PBEsol run on Pb4SnS4Se (space group I4mm, tetragonal) finished: average volume per atom = 25.7 A^3/atom
vdW-DF-C09 run on WS2O (space group P4/mmm, tetragonal) finished: average volume per atom = 20.7 A^3/atom
PBEsol run on MnCoGe (space group P6_3/mmc, hexagonal) finished: average volume per atom = 11.8 A^3/atom
PET-OMat-S (machine-learned potential) run on CrCoNi2S4 (space group P-42m) finished: average volume per atom = 17.4 A^3/atom
r2SCAN run on Ru3Pt2NiAl2 (space group P4/mmm, tetragonal) finished: average volume per atom = 13.5 A^3/atom
SevenNet-l3i5 (machine-learned potential) run on ordered Ta0.2Nb0.8Mo (space group P4/mmm, tetragonal) finished: average volume per atom = 17.0 A^3/atom
PBEsol run on Mn2Co4SnPb (space group P4/mmm) finished: average volume per atom = 13.2 A^3/atom
r2SCAN run on perovskite CdSnO3 finished: average volume per atom = 12.1 A^3/atom
vdW-DF-C09 run on SbH4Br (space group P4/nmm, tetragonal) finished: average volume per atom = 14.3 A^3/atom
PET-OMat-S (machine-learned potential) run on Pd3CuZn (space group Cmcm, orthorhombic) finished: average volume per atom = 14.3 A^3/atom
MACE-MPA-0 (machine-learned potential) run on LiZrAu4 (space group F-43m, cubic) finished: average volume per atom = 19.2 A^3/atom
HISS run on RhPt8 (space group I4/mmm, tetragonal) finished: average volume per atom = 14.8 A^3/atom
HSE06 run on KGaPo2 (space group I4/mcm, tetragonal) finished: average volume per atom = 35.2 A^3/atom
PBEsol run on PbTe (space group P6_3/mmc, hexagonal) finished: average volume per atom = 34.0 A^3/atom [measured: PbTe (Fm-3m): volume 33.90 Å³/atom (diffraction)]
PBEsol run on V2Ir3Zn (space group P4/mmm, tetragonal) finished: average volume per atom = 13.5 A^3/atom
r2SCAN+rVV10 run on CsHO (space group Pnma, orthorhombic) finished: average volume per atom = 17.8 A^3/atom
HSE06 run on CsAg3Se2 (space group C2/m) finished: average volume per atom = 27.0 A^3/atom [measured: volume 26.02 Å³/atom (diffraction)]
PET-OMat-S (machine-learned potential) run on Sr2FeNbO6 (space group P21/c) (remark: not the ground state; doubtful) finished: average volume per atom = 12.5 A^3/atom
vdW-DF2 run on Pb2Si2GeC3 (space group Amm2) finished: average volume per atom = 19.4 A^3/atom
rVV10 run on Bi2Sb4Se4Te5 (space group Cm, monoclinic) finished: average volume per atom = 32.2 A^3/atom
PBEsol run on In2BiSbS4 (space group P2/m) finished: average volume per atom = 24.7 A^3/atom
MEAM (force field) run on body-centered cubic V finished: average volume per atom = 13.9 A^3/atom [measured: volume 13.85 Å³/atom (300 K, diffraction)]
HSE06 run on Pt2Ni3Si2 (space group C2/m, monoclinic) finished: average volume per atom = 12.3 A^3/atom
HSE06 run on Ti4Mn2Rh4Au2AlGa3 (space group Fmm2, orthorhombic) finished: average volume per atom = 14.1 A^3/atom
PET-OMAD-S (machine-learned potential) run on Sc5Al3 (space group P4/mmm, tetragonal) finished: average volume per atom = 20.2 A^3/atom
r2SCAN run on RuSeTe (space group P2_1/c, monoclinic) finished: average volume per atom = 20.7 A^3/atom
PBEsol run on TaNb2Ge6 (space group C222, orthorhombic) finished: average volume per atom = 15.9 A^3/atom
rev-vdW-DF2 run on Re3S3Se2Te (space group Cm, monoclinic) finished: average volume per atom = 19.9 A^3/atom
r2SCAN run on Sc3RuPd2 (space group P4/mmm, tetragonal) finished: average volume per atom = 17.4 A^3/atom
r2SCAN run on Ru4RhAl5 (space group P4/mmm, tetragonal) finished: average volume per atom = 13.2 A^3/atom
HSE06 run on Ba4N2BrI (space group C2/m, monoclinic) finished: average volume per atom = 30.4 A^3/atom
PBEsol run on NbPtCuNi3 (space group R3m, rhombohedral) finished: average volume per atom = 12.2 A^3/atom